GLLB-SC predicts that a sheet of Al4TeSe2S (+6% biaxial strain in its plane) has a calculated band gap of 2.80 eV. Experimentally, unstrained HfO2 (phase not stated) has a band gap of 5.68 eV (approximate value). DFT-PBEsol predicts that tetragonal HfO₂ (-3.6% biaxial strain in the (001) plane) has a calculated band gap of 4.30 eV. In the lab, unstrained Ba2YTaO6 (Fm-3m) shows a band gap of 4.6 eV (powder, diffuse reflectance). HSE06@PBE gives Ba2YTaO6 (space group Fm-3m) (+2% uniaxial strain along [110]) a calculated band gap of 5.04 eV. DFT-PBE predicts that LiCo4PBi2 (space group P4/mmm) has a calculated band gap of 0.00 eV. HSE06@PBE predicts that LuGaO3 (space group C2/m) has a calculated band gap of 4.78 eV. DFT (LDA) gives AlBSb2 (space group P3m1) a calculated band gap of 0.00 eV. AM05 gives BiFeMn (space group P6̄2m) a calculated band gap of 0.00 eV. LAK predicts that LaMg₄Si₃ (space group P4/mmm) has a calculated band gap of 0.00 eV. In experiments on unstrained IrV3 (A15, Pm-3n), the band gap is 0 eV (a metal, no gap). DFT-PBEsol gives IrV₃ (space group Pm3̄n) (on the lattice of Ti3Ir) a calculated band gap of 0.00 eV. PBE0 gives CuGaW2O8 (space group C2/c) (+2% biaxial strain in the (100) plane, other dimensions held) a calculated band gap of 2.55 eV. In the lab, GaS (phase not stated) shows a band gap of 2.53 eV (single crystal, 298 K, indirect). rev-vdW-DF2 gives GaS (space group P63mc) a calculated band gap of 1.51 eV. PBE0 predicts that AlInN₄Sc₂ (space group I4̄m2) (-0.8% biaxial strain in the (100) plane) has a calculated band gap of 3.28 eV. In experiments on unstrained Mo2N (phase not stated), the band gap is 0 eV (a metal, no gap). DFT-PBEsol gives Mo₂N (space group I4₁/amd) (+2% biaxial strain in the (001) plane, other dimensions held) a calculated band gap of 0.00 eV. DFT-PBEsol gives Al₂Ga₃InN₆ (space group Pm) (+1% uniaxial strain along [010]) a calculated band gap of 1.48 eV. HSE06@PBE predicts that O₂PbZn (space group P4mm) (at 3 GPa) has a calculated band gap of 2.70 eV. As measured, HfO3Pb (perovskite, Pbam) has a band gap of 3.4 eV (optical measurement). PBE+rVV10L predicts that cubic HfO₃Pb (started as Pm-3m) has a calculated band gap of 2.40 eV. DFT (LDA) predicts that CHfN₂Ti₂ (space group Imm2) has a calculated band gap of 0.00 eV. PBE+D3(BJ) predicts that Al₂Ga₂SSe₃ (space group P3m1) has a calculated band gap of 1.07 eV. HSEsol gives Mg3Zn2O5 (space group I4/mmm) a calculated band gap of 3.99 eV. DFT-PBEsol gives AsBaY (space group I4/mmm) a calculated band gap of 0.00 eV. MS2 predicts that AsBC₂ (space group Pmm2) (remark: doubtful: so small a gap may close between the k-points) has a calculated band gap of 0.07 eV. DFT (LDA) predicts that Sc3InAlN5 (space group R3m) (+3.6% biaxial strain in the (0001) plane, other dimensions held) has a calculated band gap of 0.82 eV. HSE06@PBE gives BrCs₂F (space group P4/mbm) a calculated band gap of 5.26 eV. When O3PbSn (Fd-3m) is measured, the band gap is 2.8 eV (powder, UV-vis diffuse reflectance). PBE0@PBE gives cubic perovskite O₃PbSn (space group Pm3̄m) a calculated band gap of 3.36 eV. As measured, unstrained CuAl0.5Ga0.5O2 (alloy, R-3m) has a band gap of 2.84 eV (optical absorption). GW (G0W0 from PBE) predicts that AlCu₂GaO₄ (space group P3̄m1) (+2.4% biaxial strain in the (0001) plane) (remark: doubtful: the k-points may have missed a band edge, or a crossing of bands) has a calculated band gap of 2.49 eV. rVV10 gives PbMgSe2 (space group P3m1) a calculated band gap of 0.84 eV. DFT-r2SCAN gives Al₄NP₃ (space group P4̄3m) a calculated band gap of 0.91 eV. DFT-PBE predicts that TiNbO4 (space group Cmmm) (+1% uniaxial strain along [001]) has a calculated band gap of 0.00 eV. Measurements on unstrained AlN (zincblende, F-43m) find a band gap of 5.4 eV (indirect). PBE0+D4 predicts that AlN (space group F4̄3m) (+1% uniaxial strain along [001]) has a calculated band gap of 5.22 eV. When (In0.25Ga0.75)2O3 (alloy) is measured, the band gap is 4.55 eV (PLD film). HSE06@PBE gives InGa3O6 (space group R3) (+2.4% uniaxial strain along [0001], other dimensions held) a calculated band gap of 3.21 eV. SCAN predicts that Ge₂InSb₃Se₈ (space group C222) has a calculated band gap of 0.00 eV. LAK predicts that CuMnSe2 (space group R-3m) has a calculated band gap of 0.00 eV.